compound; symmetry; case; theory; remark; result; lab value
lanthanum telluride (LaTe); Fm-3m, no. 225; in the unit cell of LaSe; r²SCAN; -; "C44 1.83 GPa; Poisson's ratio (Hill) 0.386"; -
NaMgP; P63mc; +2.25% biaxial strain in the (0001) plane; PBEsol; -; "strain energy 9.241 meV/atom; mean in-plane stress σ∥ (positive = tensile) 2.505 GPa"; -
Mg₂HfGeO₆; R3, no. 146; -; SevenNet-l3i5 (machine-learned potential); -; bulk modulus K 147 GPa; -
magnesium zinc selenide (Mg₆ZnSe₇); R-3m, no. 166; -; PBE; -; "mass density 4.384 g/cc; average nearest-neighbour interatomic distance 2.739 Å; lattice parameter along the a axis 3.882 Å; unit-cell edge length c 66.52 Å; average of the 6 shortest interatomic distances from the Se site 2.744 Å"; -
cadmium gallium antimonide (CdGa₂Sb₂); Cmmm, no. 65; -; r2SCAN+D3(BJ); -; cell volume per atom 23.9 A^3/atom; -
Mn6RuPdN2; P4/mmm; -; r²SCAN; -; net magnetization 2.31 μB per atom; -
rutile NiF₂; P4₂/mnm, no. 136; -; HSE06; -; "theoretical minimum direct energy gap 5.992 eV; maximum local spin moment 1.783 μ_B"; band gap 9.0 eV, ordered moment 1.99 μB (for Ni, at a low temperature)
strontium manganese oxide (Sr₂Mn₆O₁₃); C2/m, no. 12; -; PBE+U; -; "lattice parameter along the a axis 14.73 Å; b 3.955 Å; unit-cell edge length c 8.902 Å; ∠(a, c) of the conventional cell 98.40 deg"; -
HfSnS₂Se₂; P3m1, no. 156; -; optB88-vdW; -; harmonic mean of the directional hole effective masses 0.324 m₀; -
Zn3S2Se; Cm; -; r²SCAN; -; ΔHf -0.92 eV per atom; -
HfPtS₂Se₂; P3m1, no. 156; +2% strain along [1-100], no Poisson relaxation; PBE0@PBE; -; theoretical minimum direct energy gap 2.700 eV; -
Pt-Ir-Al compound PtIr₂Al₆; Pmmm, no. 47; +1% biaxial strain in (001), no Poisson relaxation; PET-OMAD-S (machine-learned potential); -; "strain energy 3.912 meV/atom; mean in-plane stress σ∥ (positive = tensile) 3.571 GPa"; -
strontium niobium titanium oxide (Sr₂NbTiO₆); P4/mmm, no. 123; -; SevenNet-l3i5 (machine-learned potential); without LO-TO splitting; ω_max(Γ) 596 cm^-1; -
MnFe2PtNi12; R-3m; -; PBEsol; -; "lattice parameter along the a axis 4.984 Å; unit-cell edge length c 24.44 Å; mass density 10.10 g/cc; average nearest-neighbour interatomic distance 2.470 Å"; -
ordered Sn₀.₁₂₅Ge₀.₁₂₅Si₀.₇₅; R3m, no. 160; -; PW91; -; Debye temperature (elastic) 460.5 K; -
rhombohedral GeSe; -; -; GW (G0W0 from PBE); -; theoretical band-gap energy 0.58 eV; GeSe (Pnma): band gap 1.2 eV (optical)